DFT results

[DFT (r2SCAN)] CrN2 (space group P63/mmc): K0 = 350 GPa; vs measured: bulk modulus 286 GPa (in situ high-pressure X-ray diffraction)
[PET-OMat-S (machine-learned potential)] ordered Si0.5Ge0.4Sn0.1 (space group Imm2, No. 44): K0 = 68 GPa